First-principles data

Calculations on chalcopyrite copper gallium ditelluride (space group I-42d) (bands: hse06, direction: fastest, kelvin: 300, field: 100, length: 50) with ensemble Monte Carlo (on r²SCAN's valleys corrected by HSE06) yield an average electron transit velocity for the first 50 nm traveled in a 100 kV/cm field of 1.29 10⁷ cm/s and an electron mobility parallel to the electric field (Monte Carlo) of 4100 cm² V⁻¹ s⁻¹.
Calculations on IrLa5S4 (space group I4/m) with r²SCAN yield a net spin moment of 0.00 Bohr magnetons per atom.
Calculations on MnVO4 (space group Cmcm) with HSE yield a theoretical energy gap of 2.82 eV.
With r²SCAN+D4, we obtain for AlGeTe3 (space group P-31m) a static relative permittivity of 13.9.
With r²SCAN+U, we obtain for FeLaCaSbO6 (space group P1) a K0 of 147 GPa.
Calculations on Ag2ZnSiO4 (space group Pc) with ensemble Monte Carlo (on r²SCAN's valleys corrected by HSE06) yield a peak electron drift velocity at 600 K of 1.752 10⁷ cm/s, an E-field to attain 90% of max. electron velocity (600 K) of 360 kV/cm, a Monte Carlo electron mobility along the field at 600 K of 45 cm² V⁻¹ s⁻¹, an ensemble-averaged electron energy at a field of 100 kV/cm and a lattice temperature of 600 K of 0.089 eV, an average electron transit velocity for the first 50 nm traveled in a 100 kV/cm field at 600 K of 0.41 10⁷ cm/s and an electron vd at 100 kV/cm, 600 K of 0.43 10⁷ cm/s.
Calculations on lithium selenate (space group P2_1/c) with HSE yield a theoretical energy gap of 3.99 eV.
Calculations on AsTeS2 (space group P1) with an optimally tuned hybrid (PBE-based, with a spin-orbit correction) yield a theoretical direct–fundamental bandgap difference (optimally tuned hybrid functional) of 0.21 eV.
With r²SCAN, we obtain for thorium nitride fluoride (space group R-3m) a theoretical Eg^dir of 2.58 eV. In experiments on it, the band gap is 3.0 eV (approximate experimental value).
Calculations on Sc2MgO4 (space group Pnma) with DD-r²SCANH yield an energy by which the lowest direct gap exceeds the band gap with the DD-r2SCANH functional of 0.00 eV.
With linear response in PBEsol, we obtain for Ti4ScN5 (space group C2/m) an electron-phonon coupling constant of 0.54.
With Boltzmann equation in r²SCAN+U, we obtain for gallium antimonate (space group Cmmm) a coherence fraction κC/κL at 300 K (r2SCAN+U, BTE) of 1.00 %, a κL,max/κL,min at 300 K from the r²SCAN+U phonon BTE of 2.34, a lattice thermal conductivity along the least conductive direction at 300 K (BTE, r2SCAN+U) of 18.95 W m-1 K-1, an average frequency-normalised phonon broadening at 300 K from r2SCAN+U Boltzmann transport calculations of 0.90 % and an isotropically averaged lattice contribution to the thermal conductivity at 300 K (DFT+U, r2SCAN functional) of 33.3 W m-1 K-1.
With AMSET (on r²SCAN's bands), we obtain for WZr3N6 (space group Iba2) (wavelength: 430, thickness: 500, diameter: 20, bias: 1.2, gap: HSE06, bands: semilocal) an electron mobility (μe) in the PD of 21.6 cm² V⁻¹ s⁻¹ and a hole mobility in the photodiode of 19.1 cm² V⁻¹ s⁻¹.
Calculations on Ga2Mg2Se4S (space group P-3m1) with full matrix elements in PBEsol, on HSE06's bands yield a hole mobility calculated with full matrix elements of 23 cm² V⁻¹ s⁻¹.
Calculations on double perovskite Ba2MgWO6 (space group Fm-3m) (temperature: 300) with Boltzmann equation in the hybrid HSE06 yield a mean phonon thermal conductivity at 300 K from Boltzmann transport with the HSE06 hybrid functional of 6.59 W m-1 K-1, a LTC in the most thermally resistive direction at 300 K from the phonon Boltzmann equation at the HSE06 level of 6.59 W m-1 K-1, a highest-to-lowest directional ratio of lattice thermal conductivity κl at 300 K obtained by solving the BTE with HSE06 of 1.00, an average phonon linewidth-to-frequency ratio at 300 K from the Boltzmann transport equation with HSE06 of 1.83 % and a relative coherence contribution to the lattice thermal conductivity at 300 K (BTE, HSE06) of 5.20 %.
Calculations on ZnPdLaSi2 (space group I-4m2) with r²SCAN with the coupling to phonons yield an electronic heat capacity coefficient calculated with r2SCAN, after any correction for spin-orbit interaction of 3.63 mJ/(mol K²).